cotunnite-type BaI2: calculated and measured properties

Volume. Experiment gives 42.18 Å³/atom (diffraction). Calculations give 38.66 Å³/atom with LDA, 42.82 Å³/atom with SCAN, 40.54 Å³/atom with vdW-DF-cx, 43.3 Å³/atom with PBE0, 41.19 Å³/atom with PBE+D3, 41.61 Å³/atom with MACE-MPA-0+D3(BJ) (machine-learned potential), 42.41 Å³/atom with revTPSS, 45.04 Å³/atom with BEEF-vdW, 41.43 Å³/atom with rev-vdW-DF2, 43.99 Å³/atom with PBE, 40.47 Å³/atom with PBEsol, 38.17 Å³/atom with PET-OMAD-S+D3(BJ) (machine-learned potential), 43.45 Å³/atom with HSE06 and 42.12 Å³/atom with r²SCAN+D3.

Formation energy. Experiment gives -602 kJ/mol, or -2.08 eV/atom (formation enthalpy, 298 K), -605 kJ/mol, or -2.09 eV/atom (formation enthalpy, PbCl2 type) and -144 kcal/mol, or -2.081 eV/atom (formation enthalpy, PbCl2 type, 298 K). Calculations give -1.982 eV/atom with SevenNet-0 (machine-learned potential), -1.797 eV/atom with PET-OMat (a learned potential that was trained on PBE), at its own relaxed structure and not DFT's, -1.781 eV/atom with AM05, -2.049 eV/atom with PBE0, -2.183 eV/atom with PET-OMAD-S+D3(BJ) (machine-learned potential), -2.11 eV/atom with RPA, on the r²SCAN+rVV10 structure, -1.82 eV/atom with PBE, -1.87 eV/atom with vdW-DF3-opt2, -2.116 eV/atom with PET-MAD (a learned potential that was trained on r²SCAN), at its own relaxed structure and not DFT's, -1.787 eV/atom with revPBE, -1.846 eV/atom with LDA, -2.037 eV/atom with HSEsol, -2.021 eV/atom with HSE06 and -1.825 eV/atom with PBEsol.

Density. Measurements give 5.15 g/cm³ (printed as specific gravity), 5.236 g/cm³ (orthorhombic) and 5.1 g/cm³ (298 K). Calculations give 5.25 g/cm³ with optB86b-vdW, 4.92 g/cm³ with PBE, 5.19 g/cm³ with r²SCAN+rVV10, 5.239 g/cm³ with PBE+D3(BJ), 5.01 g/cm³ with r2SCAN, 5.146 g/cm³ with r²SCAN+D3(BJ), 4.99 g/cm³ with HSE06 and 5.316 g/cm³ with PBEsol.

Cohesive energy. In the lab it is 237 kcal/mol, or 3.426 eV per atom, 236.3 kcal/mol, or 3.416 eV per atom, 3.55 eV per atom (heats of formation) and 244.8 kcal/mol, or 3.539 eV per atom (298 K). Calculations give 3.61 eV/atom with r2SCAN, 3.81 eV/atom with r²SCAN+rVV10, 3.77 eV/atom with diffusion Monte Carlo, on the r²SCAN+rVV10 structure, 3.68 eV/atom with AFQMC, on the r²SCAN+rVV10 structure, 3.32 eV/atom with PBE and 3.5 eV/atom with RPA, on the r²SCAN+rVV10 structure.